## ordered In2Se0.5S0.5 in R-3m, no. 166, 2 + 2 superlattice
r2SCAN results
mass per unit volume: 5.975 g/cm3
average nearest-neighbor distance: 2.875 Å
a: 4.019 Å
unit-cell edge length c: 67.97 Å
mean nearest-neighbour (NN) distance of sulfur for a coordination number of 6: 2.863 Å
mean nearest-neighbour (NN) distance of selenium for a coordination number of 6: 2.933 Å

## CsCl-type MnRh
PBEsol results
mass per unit volume: 9.829 g/cm3
average nearest-neighbor distance: 2.587 Å
a: 2.988 Å
mean nearest-neighbour (NN) distance of manganese for a coordination number of 12: 2.721 Å
observed: a = 3.051 Å (diffraction)

## TaTiIr2Rh2Zn2 in P-4m2, 2 + 2 superlattice
r2SCAN results
mass per unit volume: 13.69 g/cm3
average nearest-neighbor distance: 2.650 Å
a: 4.185 Å
unit-cell edge length c: 13.16 Å
mean nearest-neighbour (NN) distance of tantalum for a coordination number of 12: 2.774 Å
mean nearest-neighbour (NN) distance of titanium for a coordination number of 12: 2.747 Å

## Ti-Nb-Cu compound Ti3NbCu2 in P4/mmm, no. 123
PBEsol results
mass per unit volume: 6.750 g/cm3
average nearest-neighbor distance: 2.673 Å
a: 3.167 Å
unit-cell edge length c: 8.918 Å
mean nearest-neighbour (NN) distance of niobium for a coordination number of 14: 2.902 Å

## manganese telluride (MnTe) in Fm-3m, no. 225
PBEsol results
remark: not the ground state
mass per unit volume: 6.940 g/cm3
average nearest-neighbor distance: 2.795 Å
a: 5.590 Å
mean nearest-neighbour (NN) distance of manganese for a coordination number of 6: 2.795 Å
observed: MnTe (hexagonal, P63/mmc): density = 6 g/cm³ (298 K)

## La-Cu-Hg-Au compound LaCuHgAu in Amm2, no. 38, 1 + 1 superlattice
r2SCAN results
mass per unit volume: 10.98 g/cm3
average nearest-neighbor distance: 2.858 Å
a: 4.533 Å
unit-cell parameter b: 6.768 Å
unit-cell edge length c: 11.83 Å
mean nearest-neighbour (NN) distance of gold for a coordination number of 10: 3.020 Å

## molybdenum aluminum ruthenium nitride (Mo4AlRuN2) in P-6m2, no. 187, 2 + 2 superlattice
r2SCAN results
mass per unit volume: 8.892 g/cm3
average nearest-neighbor distance: 2.310 Å
a: 2.821 Å
unit-cell edge length c: 29.26 Å
mean nearest-neighbour (NN) distance of ruthenium for a coordination number of 12: 2.780 Å
mean nearest-neighbour (NN) distance of aluminum for a coordination number of 12: 2.801 Å

## FeNiCo6Al4 in Pmmm, 2 + 2 superlattice
PBEsol results
mass per unit volume: 7.188 g/cm3
average nearest-neighbor distance: 2.420 Å
a: 2.834 Å
unit-cell parameter b: 8.369 Å
unit-cell edge length c: 11.22 Å
mean nearest-neighbour (NN) distance of iron for a coordination number of 8: 2.405 Å

## sodium aluminum telluride (NaAlTe2) in P-3m1, no. 164
r2SCAN results
mass per unit volume: 4.691 g/cm3
average nearest-neighbor distance: 2.921 Å
a: 4.090 Å
unit-cell edge length c: 7.459 Å
mean nearest-neighbour (NN) distance of aluminum for a coordination number of 6: 2.823 Å

## Mg-Cd-Ga compound MgCd2Ga in Cmcm, no. 63
PBEsol results
mass per unit volume: 6.606 g/cm3

## SrIrO3 in Cmcm
r2SCAN results
mass per unit volume: 8.852 g/cm3
average nearest-neighbor distance: 2.112 Å
a: 3.233 Å
unit-cell parameter b: 10.16 Å
unit-cell edge length c: 7.489 Å
mean nearest-neighbour (NN) distance of strontium for a coordination number of 8: 2.560 Å

## In2Ga2P2AsSb in C2, 1 + 1 superlattice
HSE06 results
mass per unit volume: 5.127 g/cm3
average nearest-neighbor distance: 2.475 Å
a: 8.282 Å
unit-cell parameter b: 11.80 Å
unit-cell edge length c: 5.867 Å
β angle of the conventional unit cell: 134.8 °